First-principles data

| crystal | space group | case | theory | remark | result | experiment |
|---|---|---|---|---|---|---|
| YGa2Al3N6 | Cm | - | PBE0@PBE | - | calculated widest gap near the Fermi level 4.229 eV; calculated gap between filled and empty levels 4.229 eV | - |
| O3-NaRhO2 | R-3m | neutral O vacancy, 28-atom cell, from the pure elements | SevenNet-0 (machine-learned potential) | - | formation energy 2.98 eV | - |
| scheelite NbLaO4 | - | (001) surface, 8.8 Å thick film | PBE | - | mean distance to the nearest neighbour 1.963 Å; distance between the film's outermost nuclei 7.640 Å; shortest distance between two atoms 1.832 Å | - |
| orthorhombic NiIrSi2 | No. 25 | - | SevenNet-0 (machine-learned potential) | - | bulk modulus 230 GPa | - |
| rhombohedral Ag3InO2 | No. 166 | Ni_In, 1 of 4 replaced | LDA | doubtful: it includes the strain energy of another functional's geometry | substitution energy 0.45 eV | - |
| orthorhombic WHfO4 | No. 47 | (010) surface, 3.4 Å thick film | PBE | doubtful: it includes the strain energy of another functional's geometry | surface energy 1.17 J/m2 | - |
| orthorhombic ordered Hf0.5Ti0.5Si2 | No. 38 | - | PBE | - | density of states within about 0.2 eV of the Fermi level 0.223 states/eV per atom | - |
| tetragonal NiSe | No. 129 | 2D sheet, 1-layer-thick film | PBE+D3(BJ) | doubtful | work function 4.55 eV | - |
| triclinic Al6Ga3InSc2P12 | No. 1 | - | LDA | - | mean distance from Sc to its 4 nearest neighbours 2.493 Å | - |
| zinc-blende AlP | F-43m | (110) surface, 5.8 Å film | LDA | doubtful: it includes the strain energy of another functional's geometry | surface energy 1.14 J/m2 | - |
| tetragonal WGeSi | No. 107 | (100) surface, 6.5 Å thick film | PBEsol | - | surface energy 2.60 J/m2 | - |
| Co | - | (001) thin film, approx. thickness 9 Å, Ru instead of the outermost Co | RPBE | - | density of states within about 0.2 eV of the Fermi level 1.388 states/eV per atom; spin polarisation near the Fermi level -33.11 %; largest spin moment on one atom 1.727 μB | - |
| monoclinic Ti2LiNaO4 | No. 12 | (010) surface, 7.3 Å thick film | LDA | - | work function 2.25 eV | - |
| cubic Cd4H5F3 | No. 215 | - | PBE | - | calculated band gap 0.82 eV | - |
| monoclinic ordered Zr0.5Hf0.5O2 | No. 11 | (010) surface, 5.2 Å thick film | PBEsol | - | electron affinity 2.41 eV | - |
| rock-salt ZrC | No. 225 | (001) surface, 4.7 Å thick film | optB88-vdW | doubtful | density of states within about 0.2 eV of the Fermi level 0.101 states/eV per atom | - |
| Sn2Ge2Se5O3 | - | 2D sheet | PBE | doubtful | work function 5.48 eV | - |
| tetragonal ordered PbTe0.5S0.5 | No. 123 | - | PBE | - | energy of mixing from PbS and PbTe in the Fm-3m structure 86.41 meV/atom | - |
| BaIn2SiGe | I4mm | (100) surface, 6.9 Å film | r²SCAN | - | work function 3.66 eV | - |
| tetragonal AlLaO3 | No. 140 | (100) surface, 8.1 Å thick film | PBE | - | surface energy 1.15 J/m2 | - |
| trigonal PtSnSSe3 | No. 156 | As_S, 1 of 4 replaced | LDA | doubtful: it includes the strain energy of another functional's geometry | substitution energy 1.07 eV | - |
| trigonal MoW2TaS8 | No. 156 | V_W[0] (site 2 of 2), supercell size: 36 atoms | PBE+D3(BJ) | - | mean outward shift of the defect site's first shell of neighbours 0.003 Å; largest shift of a host atom 0.313 Å | - |
| HfSn2SiO8 | Cmmm | P substituting for O (next to 1 Si), 1 in 16 | HSE06@PBE | - | calculated widest gap near the Fermi level 1.919 eV; calculated gap between filled and empty levels 1.919 eV; net spin moment of the cell 1 μB; largest spin moment on one atom 0.316 μB | - |
| rhombohedral ordered Li3Sb0.5As0.5 | No. 166 | - | AM05 | - | calculated widest gap near the Fermi level 0.774 eV; calculated gap between filled and empty levels 0.774 eV | - |
| orthorhombic Sc3SN2 | No. 71 | - | PBE | - | density of states within about 0.4 eV of the Fermi level 0.239 states/eV per atom; Drude plasma energy (mean over directions) 4.660 eV; resistivity times mean free path, ρλ (mean over directions) 15.32 10⁻¹⁶ Ω m²; energy of mixing from ScS and ScN in the Fm-3m structure 108.9 meV/atom | - |
| orthorhombic Sn2Li7 | No. 65 | In_Sn (next to 14 Li), 1 of 8 replaced | r²SCAN | - | density of states within about 0.4 eV of the Fermi level 0.188 states/eV per atom | - |
| K2NaAlF6 | Fm-3m | Zn substituting for Na, 1 in 4 | r²SCAN | - | lattice constant a 8.130 Å; mean distance from the doped site to its 6 nearest neighbours 2.271 Å; change in volume per atom 2.249 % | - |
| RhNb | - | (110) thin film, approx. thickness 8 Å, Co instead of the outermost Rh | LDA | - | density of states within about 0.2 eV of the Fermi level 1.557 states/eV per atom; largest spin moment on one atom 0.000 μB | - |
| delta-TiN | - | (110) surface, 13.5 Å thick film | PBEsol | - | work function 3.21 eV | TiN (Fm-3m): work function = 4.7 eV |
| tetragonal ZrHfGeSiO8 | No. 82 | - | PBEsol | - | formation energy -2.91 eV/atom | - |
| Bi4AsTe4I | C2/m | - | PBE | - | formation energy -0.17 eV/atom | - |
| Sb2SeTe2 | R3m | - | SevenNet-0+D3(BJ) (machine-learned potential) | - | volume 29.7 Å³/atom | Sb2SeTe2 (R-3m): volume = 30.32 Å³/atom (302 K, diffraction) |